Crystal & Space group & Case & Theory & Remark & Result & expt. \\
\hline
Sc$_2$SbS & R3m & - & r²SCAN & - & N(E) within ~0.4 eV of E$_F$ 0.551 states/eV per atom & - \\
TaNb$_2$W$_4$Cr & C2/m & - & GGA-PBEsol & - & N(E) within ~0.4 eV of E$_F$ 0.594 states/eV per atom & - \\
Hf$_3$TiMo$_2$C$_4$N$_2$ & C2 & - & HSE06 & - & N(E) within ~0.4 eV of E$_F$ 0.258 states/eV per atom & - \\
Sc$_5$Ga$_2$Te & Fmmm & - & r²SCAN & - & N(E) within ~0.4 eV of E$_F$ 1.090 states/eV per atom & - \\
VW2Pd12 & I4/m & - & GGA-PBEsol & - & N(E) within ~0.4 eV of E$_F$ 0.803 states/eV per atom; excess enthalpy over a mechanical mixture of I4/m VPd$_4$ and I4/m WPd$_4$ -0.573 meV atom⁻¹ & - \\
HfPt7 & C2/m & neutral Hf-on-Pt antisite (next to 12 Pt), 32-atom cell & GGA-PBEsol & - & N(E) within ~0.4 eV of E$_F$ 0.740 states/eV per atom & - \\
Mg$_2$ZrPt$_3$ & P4/mmm & Hf replacing Zr (Hf$_{Zr}$), 1/4 substitution & HSE06 & - & N(E) within ~0.4 eV of E$_F$ 0.387 states/eV per atom & - \\
YPtPdIn & F$\bar{4}$3m & - & GGA-PBEsol & - & N(E) within ~0.4 eV of E$_F$ 0.489 states/eV per atom & - \\
HfTi3As2P2 & P3m1 & - & GGA-PBEsol & - & N(E) within ~0.4 eV of E$_F$ 0.362 states/eV per atom & - \\
Zr6RhSn & Pm-3 & neutral Zr-on-Sn antisite, 32-atom cell & SCAN+rVV10 & - & N(E) within ~0.4 eV of E$_F$ 1.159 states/eV per atom & - \\
Pd$_5$Au$_2$Cu & I4/mmm & neutral antisite Pd on the Au sublattice (Pd$_{Au}$), 32-atom supercell & HISS & - & N(E) within ~0.4 eV of E$_F$ 0.544 states/eV per atom & - \\
Zr$_3$Pd$_4$ & R$\bar{3}$ & Pt replacing Pd (Pt$_{Pd}$) (site 2 of 3), 1/16 substitution & HSE06 & - & N(E) within ~0.4 eV of E$_F$ 0.508 states/eV per atom & - \\
PbSn$_2$HgTe$_4$ & P2/m & - & SCAN & - & N(E) within ~0.4 eV of E$_F$ 0.363 states/eV per atom & - \\
Sr2Ag3In4Sn & P-4m2 & neutral Sn-on-In antisite (site 1 of 3), 30-atom cell & r²SCAN & - & N(E) within ~0.4 eV of E$_F$ 0.368 states/eV per atom & - \\
BaAuO$_2$ & P6$_3$/mmc & S replacing O (S$_{O}$), 1/16 substitution & r2SCAN+D3(BJ) & - & N(E) within ~0.4 eV of E$_F$ 1.106 states/eV per atom & - \\
Y$_2$FeC$_2$ & C2/m & neutral missing Y atom (v$_{Y}$) (5-fold site), 30-atom supercell & HSE06 & doubtful: the run may have ended in a false, metastable or unconverged electronic or spin state & N(E) within ~0.4 eV of E$_F$ 0.221 states/eV per atom; spin polarisation near the Fermi level 8.91 %; net magnetic moment of the simulation cell (spin only) 10.89 Bohr magnetons; maximum spin magnetic moment on a single atom 2.543 Bohr magnetons & - \\
Ag$_3$Al$_5$ & P$\bar{4}$m2 & Pd replacing Ag (Pd$_{Ag}$) (next to 4 Ag and 8 Al), 1/12 substitution & GGA-PBEsol & - & N(E) within ~0.4 eV of E$_F$ 0.364 states/eV per atom & - \\
Fe$_2$CoPt$_3$ & P4/mmm & - & AM05 & - & N(E) within ~0.4 eV of E$_F$ 0.951 states/eV per atom; spin polarisation near the Fermi level -49.55 %; maximum spin magnetic moment on a single atom 2.942 Bohr magnetons & - \\
ordered Ag$_2$Te$_{0.5}$S$_{2.5}$ & I4/m & - & LAK & - & N(E) within ~0.4 eV of E$_F$ 0.498 states/eV per atom & - \\
SrMg9Pd3 & P-1 & - & vdW-DF-cx & - & N(E) within ~0.4 eV of E$_F$ 0.441 states/eV per atom & - \\
RhPt$_8$ & I4/mmm & - & HSE06 & - & N(E) within ~0.4 eV of E$_F$ 1.245 states/eV per atom & - \\
TiNi2Si6 & P-3m1 & Hf substituting for Ti, 1 in 4 & r²SCAN & - & N(E) within ~0.4 eV of E$_F$ 0.344 states/eV per atom & - \\
L12 TiPd$_3$ & Pm$\bar{3}$m & Pt replacing Pd (Pt$_{Pd}$), 2.08% Pt doping & GGA-PBEsol & - & N(E) within ~0.4 eV of E$_F$ 0.876 states/eV per atom & - \\
K$_3$Mn$_2$O$_8$ & R$\bar{3}$m & neutral missing Mn atom (v$_{Mn}$), 26-atom supercell & GGA-PBEsol & - & N(E) within ~0.4 eV of E$_F$ 0.458 states/eV per atom; spin polarisation near the Fermi level 37.87 %; net magnetic moment of the simulation cell (spin only) 6.995 Bohr magnetons; maximum spin magnetic moment on a single atom 1.432 Bohr magnetons & - \\
ScMo$_3$Fe$_8$ & P3m1 & vanadium replacing Mo (next to 12 Fe and 4 Mo), 1/9 substitution & r²SCAN & doubtful & N(E) within ~0.4 eV of E$_F$ 0.814 states/eV per atom; spin polarisation near the Fermi level 15.13 %; net magnetic moment of the simulation cell (spin only) 55.91 Bohr magnetons; maximum spin magnetic moment on a single atom 2.720 Bohr magnetons & - \\
WS$_2$O & P4/mmm & - & r²SCAN & - & N(E) within ~0.4 eV of E$_F$ 0.284 states/eV per atom; Voigt–Reuss–Hill shear modulus 67.10 GPa; VRH Young's modulus 173.3 GPa; Hill-averaged Poisson ratio 0.291; v$_L$ (polycrystal) 6.576 km s⁻¹; aggregate shear-wave velocity V$_S$ 3.569 km s⁻¹ & - \\
YNi3Si2 & P63/mmc & - & TPSS & - & N(E) within ~0.4 eV of E$_F$ 0.594 states/eV per atom & - \\
Nb$_4$Ni$_3$Pt & Fmm2 & - & SG4 & - & N(E) within ~0.4 eV of E$_F$ 0.980 states/eV per atom & - \\
FeB & Cmcm & - & LDA & - & N(E) within ~0.4 eV of E$_F$ 0.855 states/eV per atom; spin polarisation near the Fermi level -51.26 %; maximum spin magnetic moment on a single atom 1.048 Bohr magnetons & FeB (Pnma): ordered moment = 1.1 μB (for Fe, 4 K, magnetisation) \\
HfNb2TiO8 & Cmm2 & Pd substituting for Ti, 1 in 4 & HSE06 & - & N(E) within ~0.4 eV of E$_F$ 0.055 states/eV per atom; spin polarisation near the Fermi level 83.99 %; net magnetic moment of the simulation cell (spin only) 4 Bohr magnetons; maximum spin magnetic moment on a single atom 0.776 Bohr magnetons & - \\
Mn$_2$Fe$_3$Pd$_3$Ni$_2$ & P4mm & Pt replacing Ni (Pt$_{Ni}$) (next to 4 Fe, 4 Mn and 4 Ni), 12.5% Pt doping & GGA-PBEsol & not the ground state & N(E) within ~0.4 eV of E$_F$ 0.884 states/eV per atom; spin polarisation near the Fermi level -45.88 %; net magnetic moment of the simulation cell (spin only) 72.97 Bohr magnetons; maximum spin magnetic moment on a single atom 3.721 Bohr magnetons & - \\
Mg3ScZn8 & P3m1 & neutral Mg vacancy (next to 4 Mg and 12 Zn), 36-atom cell & GGA-PBEsol & - & N(E) within ~0.4 eV of E$_F$ 0.373 states/eV per atom & - \\